Simulation summary

crystal; symmetry; case; observed; method; remark; result
Cs₂ScI₅; P4/mmm; -1.5% uniaxial strain along [001]; -; MS-PBEl; doubtful; mh* (harmonic average over directions) 1.250 m_e
TaAlGe; Cmcm; -; -; PET-OMat-S (machine-learned potential); -; ΔHf -0.18 eV atom⁻¹
antiperovskite Sc₃InN; Pm-3m; +2.4% biaxial strain in the (111) plane; -; HSE06; -; calculated energy band gap 0.00 eV
MnIrO₄; P2/m; -; -; mBEEF; doubtful; total magnetic moment per atom 0.35 μ_B/atom
ordered Mg₀.₅Cd₀.₅In₂Se₄; R3m; -; -; PET-OMat-S (machine-learned potential); -; lowest zone-center optical phonon frequency (negative if imaginary) 26.57 cm⁻¹
BeCu₃S₄; P-43m; -; -; r2SCAN+D3(BJ); -; average volume per atom 16.2 Å³/atom
Zr₃GeO₈; I-42m; at 4.5 GPa; -; HSE06; -; "calculated min. direct gap 6.049 eV; mh* (harmonic average over directions) 1.866 m_e"
CdSe (cadmium selenide); R-3m; on the lattice of CdTe; unstrained CdSe (P63mc): bulk modulus 54 GPa (polycrystal, 298 K); HSE06+D3; -; incompressibility 9 GPa
NiAg₃; P4/nmm; -; -; PET-OMat-S (machine-learned potential); -; "elastic stiffness c44 43.38 GPa; ν_VRH 0.360; polycrystalline longitudinal sound velocity 3.773 km s⁻¹; transverse acoustic velocity vT in polycrystalline form 1.765 km s⁻¹; elastic-constant Debye temperature TD 234.9 K"
ZrNbW; Imma; on the lattice of ZrVW; -; PBEsol; -; calculated energy band gap 0.00 eV
MnWB; P4/mbm; -; -; HISS; doubtful; "elastic stiffness c44 97.12 GPa; largest on-site spin moment 4.161 Bohr magnetons; ν_VRH 0.201; polycrystalline longitudinal sound velocity 5.895 km s⁻¹; transverse acoustic velocity vT in polycrystalline form 3.605 km s⁻¹; elastic-constant Debye temperature TD 513.6 K"
Hf₂Mn₃Ir; R-3m; spins 120° order; -; LDA; -; "average DOS within approximately ±0.2 eV of the Fermi level 1.264 states/eV per atom; largest on-site spin moment 0.565 Bohr magnetons"
Ag₇In; Fm-3m; -; -; PET-OMat-S (machine-learned potential); -; "polycrystalline longitudinal sound velocity 3.389 km s⁻¹; transverse acoustic velocity vT in polycrystalline form 1.472 km s⁻¹; elastic-constant Debye temperature TD 187.5 K"
CaCuBi; P4/nmm; -; -; PBEsol; -; "average DOS within approximately ±0.2 eV of the Fermi level 0.153 states/eV per atom; G_VRH 23.98 GPa; Hill-averaged Young's modulus 62.04 GPa; elastic stiffness c11 91.19 GPa; elastic stiffness c12 21.04 GPa; elastic stiffness c13 36.08 GPa"
C₈H₆Te₂; P2₁/c; -; -; rVV10; -; lowest zone-center optical phonon frequency (negative if imaginary) 29.65 cm⁻¹
CsCrTe₂; R3m; at 1.5 GPa; -; PBEsol; -; "unit cell dimension a 4.071 Å; c-axis length 25.02 Å; mass density 6.105 g/cm³; average nearest-neighbour interatomic distance 2.951 Å; shortest Te–X distance (X in the first shell) 2.724 Å; longest Te bond length in the first coordination shell 2.733 Å"
Ca₂YSbO₆; Fm-3m; -; -; BLYP; -; average electron effective mass 0.38 m_e
IrPtAg₂Al₄; P4mm; -; -; HSE06; -; ΔHf -0.56 eV atom⁻¹
NaC₉H₇O₇; P-1; -1.5% uniaxial strain along [001]; -; PBEsol; without LO-TO splitting; highest phonon wavenumber at q = 0 (without LO–TO splitting) 3356 cm⁻¹
MnNiAl₂; P4/mmm; -; Ni0.5Mn0.5Al (alloy, Pm-3m): saturation moment per atom 0.385 μB (4 K, vibrating sample magnetometry); PBEsol; -; total magnetic moment per atom 0.52 μ_B/atom
anti-ReO3 copper(I) nitride; -; -; volume 13.87 Å³/atom (diffraction); HSE06; -; average volume per atom 13.9 Å³/atom
Cr₈Ru; I4/mmm; +1.5% biaxial strain in the (001) plane; -; MACE-MPA-0 (machine-learned potential); -; "strain-induced change in total energy 7.369 meV/atom; mean in-plane normal stress in the tension-positive convention 6.426 GPa"
Ni5GaP; P4/mmm; -; -; LDA (VWN); -; average DOS within approximately ±0.2 eV of the Fermi level 0.180 states/eV per atom
Zr2VSi2; P4/mbm; -; -; PET-OMAD-S (machine-learned potential); -; ΔHf -0.84 eV atom⁻¹